Computed values

Compound & Space group & Case & observed & Functional & Remark & Result \\
\hline
L12 GeNi₃ & - & - & C11 = 263 GPa (L12), C12 = 143 GPa (single crystal) & r2SCAN+rVV10 & - & electronic density of states near the Fermi level (within about 0.2 eV) 0.576 states/eV per atom; Fermi-surface average of vF 1.516 10⁵ m/s; polycrystalline shear modulus in the Voigt-Reuss-Hill approximation 101.0 GPa; E_VRH 263.1 GPa; second-order elastic constant C11 320.9 GPa; second-order elastic constant C12 172.7 GPa \\
Ni2Cu3Al3 & P-6m2 & on the lattice of Pt2Cu3Al3 & - & DFT-PBE & - & electronic density of states near the Fermi level (within about 0.2 eV) 0.539 states/eV per atom \\
rock-salt AsLa & Fm-3m, no. 225 & - & - & PBE+D3 & doubtful & electronic density of states near the Fermi level (within about 0.2 eV) 0.115 states/eV per atom \\
orthorhombic C₂Hf₄N₃Zr & Imm2, no. 44 & - & - & RPBE & - & electronic density of states near the Fermi level (within about 0.2 eV) 0.238 states/eV per atom \\
monoclinic As₂I₂MoTa & Cm, no. 8 & - & - & vdW-DF-cx & doubtful & electronic density of states near the Fermi level (within about 0.2 eV) 0.376 states/eV per atom \\
AgRhPtBi & F-43m & - & - & DFT-PBEsol & - & electronic density of states near the Fermi level (within about 0.2 eV) 0.796 states/eV per atom; Fermi-surface average of vF 3.581 10⁵ m/s \\
tetragonal Cu₄Nb₂TaTi & P4mm, no. 99 & under 4 GPa pressure & - & DFT-r2SCAN & - & electronic density of states near the Fermi level (within about 0.2 eV) 0.699 states/eV per atom \\
tetragonal BiSb & P4/mmm, no. 123 & P4/mmm before relaxation & - & DFT-PBEsol & - & electronic density of states near the Fermi level (within about 0.2 eV) 0.562 states/eV per atom \\
tetragonal Cd₂SeTe & P4/mmm, no. 123 & - & - & r2SCAN+rVV10 & - & electronic density of states near the Fermi level (within about 0.2 eV) 0.211 states/eV per atom; Fermi-surface average of vF 4.501 10⁵ m/s \\
B27 SiTi & - & uniaxial strain ∥ [001]: +1.5%, transverse dimensions constant & - & DFT-PBE & - & electronic density of states near the Fermi level (within about 0.2 eV) 0.330 states/eV per atom; E_strained − E_unstrained 2.905 meV/atom; uniaxial stress (+ tensile, − compressive) 4.348 GPa \\
HfCr4C5 & R-3m & - & - & DFT-PBEsol & doubtful & electronic density of states near the Fermi level (within about 0.2 eV) 0.757 states/eV per atom \\
hexagonal Co₂Ge₂PdRu & P-6m2, no. 187 & under 5 GPa pressure & - & DFT-PBE & doubtful & electronic density of states near the Fermi level (within about 0.2 eV) 1.166 states/eV per atom \\
trigonal C₃Ge₃Si₂ & P3m1, no. 156 & - & - & rev-vdW-DF2 & - & electronic density of states near the Fermi level (within about 0.2 eV) 0.192 states/eV per atom \\
A15 GeV₃ & Pm-3n, no. 223 & uniaxial [001] strain of +1.5% & - & DFT (LDA) & - & electronic density of states near the Fermi level (within about 0.2 eV) 1.447 states/eV per atom \\
Se₂Te₂VZr & - & atomically thin sheet, strained +1.6% along both in-plane axes & - & PW91 & - & electronic density of states near the Fermi level (within about 0.2 eV) 0.583 states/eV per atom; spin polarization around the Fermi energy 70.17 %; highest spin magnetic moment among all atomic sites 1.308 Bohr magnetons \\
rhombohedral HgPSe₂ & R-3m, no. 166 & - & - & DFT-PBEsol & - & electronic density of states near the Fermi level (within about 0.2 eV) 0.506 states/eV per atom; Fermi-surface average of vF 6.571 10⁵ m/s \\
L10 FeNi & P4/mmm, no. 123 & - & Fe0.5Ni0.5 (alloy, Fm-3m): ordered moment = 2.54 μB (single crystal, for Fe, 300 K, disordered, neutron scattering) & DFT (LDA) & - & electronic density of states near the Fermi level (within about 0.2 eV) 0.666 states/eV per atom; Fermi-surface average of vF 4.457 10⁵ m/s; spin polarization around the Fermi energy -41.78 %; highest spin magnetic moment among all atomic sites 2.548 Bohr magnetons \\
tetragonal Si₂Sn & I4/mmm, no. 139 & - & - & DFT (LDA) & - & electronic density of states near the Fermi level (within about 0.2 eV) 0.483 states/eV per atom \\
hexagonal SSeV & P6₃mc, no. 186 & - & - & DFT (LDA) & - & electronic density of states near the Fermi level (within about 0.2 eV) 0.771 states/eV per atom \\
orthorhombic CdMgNiY₂ & Cmmm, no. 65 & fixed MgY₂NiCu cell & - & LAK & - & electronic density of states near the Fermi level (within about 0.2 eV) 0.843 states/eV per atom \\
Pt2Mo-type Ni₂V & Immm, no. 71 & under biaxial strain of -1.5% in the (100) plane & - & DFT (LDA) & doubtful: the average over energy may be far from the value at the Fermi level itself, and can even change the other way & electronic density of states near the Fermi level (within about 0.2 eV) 0.888 states/eV per atom \\
cubic V & Im-3m, no. 229 & - & - & DFT-r2SCAN & - & electronic density of states near the Fermi level (within about 0.2 eV) 1.691 states/eV per atom; Fermi-surface average of vF 4.065 10⁵ m/s \\
Rb2OsCl3Br3 & Fmm2 & - & - & DFT-r2SCAN & - & electronic density of states near the Fermi level (within about 0.2 eV) 0.348 states/eV per atom; spin polarization around the Fermi energy -99.93 %; highest spin magnetic moment among all atomic sites 1.541 Bohr magnetons \\
Mo3Ti & Pm-3n & - & - & WC & doubtful & electronic density of states near the Fermi level (within about 0.2 eV) 1.066 states/eV per atom \\
hexagonal AuSn & P6₃/mmc, no. 194 & fixed PtSn cell & - & RPBE & - & electronic density of states near the Fermi level (within about 0.2 eV) 0.316 states/eV per atom; Fermi-surface average of vF 11.32 10⁵ m/s \\
TiPtSe4 & P-3m1 & -1% biaxial strain in the (0001) plane & - & rev-vdW-DF2 & - & electronic density of states near the Fermi level (within about 0.2 eV) 0.288 states/eV per atom; E_strained − E_unstrained 1.972 meV/atom; average in-plane normal stress (+ tensile, − compressive) -1.399 GPa \\
α-Ta & - & - & shear modulus = 68.9 GPa, Young's modulus = 180 GPa (bcc), C11 = 260.2 GPa (bcc, 298 K), C12 = 161 GPa (single crystal, 300 K) & TPSS & - & electronic density of states near the Fermi level (within about 0.2 eV) 1.311 states/eV per atom; Fermi-surface average of vF 6.032 10⁵ m/s; polycrystalline shear modulus in the Voigt-Reuss-Hill approximation 77.32 GPa; E_VRH 206.5 GPa; second-order elastic constant C11 290.1 GPa; second-order elastic constant C12 168.3 GPa \\
rhombohedral Cr₃N₅Nb₂ & R-3m, no. 166 & under 3 GPa pressure & - & DFT-PBE & - & electronic density of states near the Fermi level (within about 0.2 eV) 0.399 states/eV per atom; spin polarization around the Fermi energy -9.80 %; highest spin magnetic moment among all atomic sites 2.331 Bohr magnetons \\
C15 Ir₂La & - & uniaxial [110] strain of +2.4% & - & DFT-r2SCAN & - & electronic density of states near the Fermi level (within about 0.2 eV) 0.538 states/eV per atom \\
tetragonal CoRuSi₄ & P4/mmm, no. 123 & - & - & DFT-r2SCAN & - & electronic density of states near the Fermi level (within about 0.2 eV) 0.388 states/eV per atom \\
Ti2Te3S & - & sheet & - & DFT-PBE & - & electronic density of states near the Fermi level (within about 0.2 eV) 0.632 states/eV per atom \\
orthorhombic HfRu₂W & Pmmm, no. 47 & - & - & DFT-PBE & - & electronic density of states near the Fermi level (within about 0.2 eV) 1.052 states/eV per atom; Fermi-surface average of vF 3.625 10⁵ m/s \\